## Hf3N2O3 (Cmcm, no. 63), at 6 GPa
GGA-PBE results
electron effective mass m*: 0.89 m_0

## Tb2Ni3Si5 (Ibam)
GGA-PBE results
formation energy from the elements: -0.80 eV per atom

## PtHgSi (F-43m)
GGA-PBEsol results
volume per atom: 19.2 Å³ per atom

## dibismuth tritelluride (Bi2Te3), two-dimensional structure
LAK results
calculated E_g^dir: 1.508 eV

## TaW3Mo2N6 (P3m1, no. 156), +1.6% biaxial strain in the (0001) plane
PET-OMat-S (machine-learned potential) results
volume per atom: 10.6 Å³ per atom

## BaSr2MgGe2O8 (P-3m1, no. 164)
SevenNet-0+D3(BJ) (machine-learned potential) results
incompressibility: 95 GPa

## Hf5TaN6 (Amm2, no. 38)
GGA-PBE results
lattice constant a: 5.459 Å
b lattice parameter: 3.118 Å
c-axis length: 16.22 Å
crystallographic density D_x: 13.92 g/cc
average nearest-neighbor distance: 2.243 Å
minimum first-shell distance around Hf: 2.243 Å

## 2H-copper(I) gallium oxide
GGA-PBE results
remark: without LO-TO splitting
highest phonon wavenumber at q = 0 (without LO–TO splitting): 717 cm-1
experiment: CuGaO2 (rhombohedral delafossite, R-3m): highest zone-centre phonon 729 cm⁻¹ (Raman spectroscopy)

## HfZr3O8 (P-4m2, no. 115), +2.4% uniaxial strain along [110]
GGA-PBE results
volume per atom: 11.7 Å³ per atom

## BaPbF4 (P4/nmm)
r2SCAN+D3(BJ) results
calculated band gap E_g: 4.61 eV

## Ta4GeC3 (P-43m, no. 215), +1.5% uniaxial strain along [001], other dimensions held
PBE+SOC results
electronic DOS in a window of about ±0.2 eV centered on the Fermi energy: 0.382 states/eV per atom

## Pd5CuSn6 (P-3m1)
DFT-LDA results
volume per atom: 19.0 Å³ per atom

## FeCr2Se4 (C2/m, no. 12), -1.5% biaxial strain in the (010) plane
MACE-MPA-0 (machine-learned potential) results
energy difference ΔE with respect to the unstrained lattice: 2.226 meV atom⁻¹
⟨σ_∥⟩ (tension positive): -1.259 GPa

## CaCu2O2 (I41/amd, no. 141), -2% biaxial strain in the (001) plane
PET-OMat-S+D3(BJ) (machine-learned potential) results
energy difference ΔE with respect to the unstrained lattice: 3.664 meV atom⁻¹
⟨σ_∥⟩ (tension positive): -2.429 GPa

## Pt10HgPbSi2 (Pmmm, no. 47), -1% biaxial strain in the (100) plane
DFT-LDA results
calculated band gap E_g: 0.00 eV

## CdZnS2 (P-4m2, no. 115)
GGA-PBE results
volume per atom: 22.9 Å³ per atom